Calculated properties

We ran r²SCAN+U on orthorhombic LaCoO3 (lanthanum cobalt oxide) (space group Pbam) and found that its volume is 11.8 Å³/atom. Experiment gives LaCoO3 (Pm-3m) a volume of 11.15 Å³/atom (diffraction).
We ran r²SCAN+rVV10 on Al3SbTe6 (space group P31m) and found that its density is 4.76 g/cm³, its energy above competing phases is 53 meV/atom and its cohesive energy is 3.28 eV/atom.